Ba1 In2 O4 [P21/c], r2SCAN-optimized structure; B3LYP; calculated minimum vertical gap between the valence and conduction bands: 3.03 eV; vs experimental value: band gap 2.8 eV (monoclinic, powder, diffuse reflectance)
beta-MnS [F-43m]; DFT-r2SCAN; calculated minimum vertical gap between the valence and conduction bands: 2.17 eV
monazite-type SrSeO4, r2SCAN-optimized structure; HISS; calculated minimum vertical gap between the valence and conduction bands: 7.10 eV
Ba5In4Te4S7 [Imm2]; DFT-HSE06; calculated minimum vertical gap between the valence and conduction bands: 2.09 eV; vs experimental value: band gap 2.13 eV (optical absorption edge)
Cl1 O3 Pb1 V1 [Pnma]; DFT-r2SCAN; calculated minimum vertical gap between the valence and conduction bands: 2.47 eV; vs experimental value: band gap 2.25 eV (powder, diffuse reflectance)
Cu1 Rb1 S3 Zr1 [Cmcm]; HSEsol; calculated minimum vertical gap between the valence and conduction bands: 1.45 eV; vs experimental value: band gap 1.44 eV (diffuse reflectance)
olivine-type Cd2GeO4; r²SCAN0; calculated minimum vertical gap between the valence and conduction bands: 3.98 eV
Bi1 Cl1 O2 Pb1 [Cmcm]; DFT-HSE06; calculated minimum vertical gap between the valence and conduction bands: 3.18 eV; vs experimental value: optical gap 2.45 eV (at an unstated temperature, by diffuse reflectance, on a powder)
lillianite Pb3Bi2S6; RPBE (remark: it relaxed far from the starting structure); calculated minimum vertical gap between the valence and conduction bands: 0.88 eV
cubic CsSnCl3 [Pm-3m], on the r2SCAN+rVV10 structure; r²SCANh; calculated minimum vertical gap between the valence and conduction bands: 1.18 eV; vs experimental value: band gap 2.83 eV (cubic perovskite, powder, 300 K, UV-visible diffuse reflectance)
B6 Sr1 [Pm-3m]; B3LYP; calculated minimum vertical gap between the valence and conduction bands: 1.01 eV; vs experimental value: band gap 1.0 eV (cubic hexaboride (CaB6 type), 20 K, ARPES)
Cd1 Na2 S4 Sn1 [C2], based on the r²SCAN-rVV10 crystal structure; evGW0; calculated minimum vertical gap between the valence and conduction bands: 3.82 eV
Pb2(VO)3(SeO3)5 [Pnma], on the r2SCAN+U structure; CAM-B3LYP; calculated minimum vertical gap between the valence and conduction bands: 7.28 eV
langbeinite-type Tl2Cd2(SO4)3; PBE0; calculated minimum vertical gap between the valence and conduction bands: 6.82 eV
α-Fe2O3 [R-3c]; r²SCAN+D4; calculated minimum vertical gap between the valence and conduction bands: 1.52 eV; vs experimental value: smallest direct gap 2.58 eV (corundum, photoelectrochemical spectral response)
Cs2 Pd1 Se8 [I41/acd]; HSEsol; calculated minimum vertical gap between the valence and conduction bands: 2.12 eV